Simulation summary

We ran r²SCAN+rVV10 on Na₂TiTeO₆ (space group Fm-3m, no. 225) and found that its formation energy is -2.1 eV per atom. When LuIr₂BeB (space group I4mm, no. 107) is calculated with r2SCAN, the energy above competing phases is -9 meV/atom and the states at Fermi level is 0.12 per eV per atom. When MgHgO2 (space group P63/mmc) (temperature: 300, bands: hse06, carriers: holes, doping: 19) is calculated with AMSET (r²SCAN's bands fitted to HSE06's, with spin-orbit coupling), the Seebeck coefficient with 10¹⁹ holes per cm³ at 300 K by AMSET is 394 μV/K. When Bi₂SnTe₂ (space group P-3m1, no. 164) is calculated with r²SCAN+rVV10, the volume is 34 Å³ per atom. When NaCuTe (space group P6₃/mmc, no. 194) is calculated with r²SCAN+rVV10, the static dielectric constant is 12. When Sr₂GeO₄ (space group Pna2₁, no. 33) is calculated with r2SCAN, the static dielectric constant is 12. When Pb₅Bi₂O₄F₈ (space group Imm2, no. 44) is calculated with r²SCAN+rVV10, the static dielectric constant is 37. We ran r2SCAN on Heusler ScCu₂Ga (space group Fm-3m, no. 225) and found that its resistivity at 300 K of a square wire 8 nm wide in r2SCAN is 28.5 μΩ cm. When cubic perovskite CaNiH₃ is calculated with PBEsol, the phonon-limited resistivity at 300 K along the best direction is 2.64 μΩ cm, the ratio of the highest to the lowest resistivity by direction is 1.00, the resistivity at 300 K of a square wire 8 nm wide is 5.7 μΩ cm and the product of density and phonon-limited resistivity at 300 K is 10.4 μΩ cm g/cm³. We ran r2SCAN on Rb₃AuSn₄ (space group Pmmn, no. 59) and found that its holes' distance to the next band at their edge is 0.00 eV and its complexity factor of the electrons is 2.3. We ran r2SCAN on HfMnB4 (space group Cmmm) and found that its density is 8.74 g/cm³, its energy above competing phases is 34 meV/atom, its cohesive energy is 6.40 eV/atom and its states at Fermi level is 0.24 per eV per atom. We ran HSE06 on Hg₂WO₂(TeO₃)₂ (space group C2/c, no. 15) and found that its net magnetic moment is 0.0 μB per atom. When LiGaAl (space group P-6m2, no. 187) is calculated with PBEsol, the net magnetic moment is 0.0 μB per atom. We ran the Bethe-Salpeter equation (on r²SCAN's bands, from G0W0's gap) on KH4ClF4 (space group P4/nbm) and found that its theoretical photon energy of the first bright exciton (counted from G0W0's gap) is 8.35 eV. When Cr₂Se₂BrCl (space group Pmm2, no. 25) is calculated with r²SCAN+rVV10 (remark: the magnetic order is undecided), the net magnetic moment is 1.0 μB per atom. We ran an optimally tuned hybrid with spin-orbit coupling on PbCl2-type SnCl₂ and found that its theoretical band gap is 4.6 eV. In experiments on SnCl2 (Pnma), the band gap is 3.9 eV (300 K, diffuse reflectance). When K₂Ba₂Pt (space group P-3m1, no. 164) (wavelength: 633, thickness: 10) is calculated with r2SCAN, the yellowness b* is 26, the chroma C* is 26, the share of sunlight that a flat surface absorbs is 47 %, the share of daylight that a film 10 nm thick passes is 73 % and the width of the hyperbolic range of photon energy is 0.00 eV. When CaPd₃Zn₂ (space group P6/mmm, no. 191) is calculated with PBEsol, the net magnetic moment is 0.0 μB per atom. We ran phonons alone in r²SCAN, at 300 K on V₆IrSi (space group Pm-3, no. 200) and found that its mean free path of electrons at 300 K in r2SCAN is 1.6 nm. We ran HSE06 on KNaCl₂ (space group P4/mmm, no. 123) and found that its theoretical band gap is 6.2 eV. When AgBe₃ScS₅ (space group R3m, no. 160) is calculated with r2SCAN, the formation energy is -1.3 eV per atom. We ran HSE06 on LiSc(CN₂)₂ (space group C2/m, no. 12) and found that its theoretical least direct gap is 4.09 eV. When UTc₃C (space group Pm-3m, no. 221) is calculated with r2SCAN, the shear modulus is 123 GPa and the Young's modulus is 319 GPa. We ran r2SCAN on vacancy-ordered double perovskite Rb₂PdBr₆ (space group Fm-3m, no. 225) and found that its theoretical Kane energy of the transition across the least direct gap is 0.00 eV. We ran PBE on MnRuP (space group P-62m, no. 189) and found that its net magnetic moment is 0.0 μB per atom. We ran r²SCAN+rVV10 on K₂AgInP₂ (space group Ibam, no. 72) and found that its formation energy is -0.4 eV per atom. We ran r²SCAN+rVV10 on chalcopyrite CuBSe2 (space group I-42d) and found that its formation energy is -0.2 eV per atom. When CuAsTe2 (space group R3m) is calculated with HSE06, the volume is 26 Å³ per atom. We ran PBEsol on LuPd₂Au (space group I-4m2, no. 119) and found that its density is 14.34 g/cm³ and its states at Fermi level is 0.30 per eV per atom. We ran HSE06 on LiAlO2 (space group P41212) and found that its theoretical least direct gap is 6.55 eV. We ran r2SCAN on NiCuZn (space group P4mm) and found that its resistivity at 300 K is 4 μΩ cm. When 2H-MoS2 (space group P63/mmc) is calculated with r²SCAN, of the electrons alone, at long wavelengths, the birefringence is 1.464 and the refractive index is 3.419. Experimentally, it has a size of the birefringence of 1.34 (layered, uniaxial, at 1550 nm, optically negative, spectroscopic ellipsometry) and a refractive index of 4.7 (molybdenite, at 589.3 nm).